First-principles data

1. Ba4TeSI2 [No. 65]: MACE-MPA-0 (machine-learned potential) cell volume per atom 40.3 Å³/atom
2. 2H-VS2: OFR2 near-Fermi-level density of states (DOS, window half-width ≈ 0.2 eV) 0.258 states/eV per atom, spin polarization near the Fermi level -53.55 %, largest local spin magnetic moment μ_spin 0.894 Bohr magnetons
3. CsRb3P2Br10 [No. 25], at p = 1 GPa: DFT-PBEsol (remark: doubtful) electron effective mass m* 0.56 m₀
4. Pb4Cd2TeSSe4 [No. 5], biaxial ε∥ = +0.8%, (100) plane: DFT-HSE06 cell volume per atom 28.0 Å³/atom
5. HfTaTeSSe2 [No. 12], biaxial ε∥ = +1.6%, (010) plane: HSE06+D3(BJ) near-Fermi-level density of states (DOS, window half-width ≈ 0.4 eV) 0.281 states/eV per atom
6. Ni2VSi [No. 26]: DFT (LDA) (remark: doubtful: it includes the strain energy of another functional's geometry) enthalpy of formation -0.31 eV atom⁻¹
7. C3HClTe3 [P21/c]: r²SCAN+D3(BJ) cell volume per atom 23.0 Å³/atom
8. HfSe2 [No. 166]: r²SCAN+D3(BJ) cell volume per atom 25.7 Å³/atom
9. La4TiPS2 [No. 10]: PET-OMat-S (machine-learned potential) enthalpy of formation -1.16 eV atom⁻¹
10. ThSi2-type PuSi2: DFT-r2SCAN (remark: not the ground state; doubtful: the cell isn't fully relaxed) cell volume per atom 18.8 Å³/atom [experiment: volume = 17.99 Å³/atom (diffraction)]
11. Si3C4 [No. 12], shear strain of +4.5% between the [100] and [010] directions: DFT-HSE06 calculated VBM–CBM gap 1.28 eV
12. MoTe2, sheet, +3.2% biaxial strain in its plane: DFT-r2SCAN avg. NN distance rNN 2.757 angstrom, distance between the outermost atomic planes 4.023 angstrom, smallest first-neighbour distance of tellurium 2.706 angstrom, longest Te–X distance (X = first-shell neighbor) 2.893 angstrom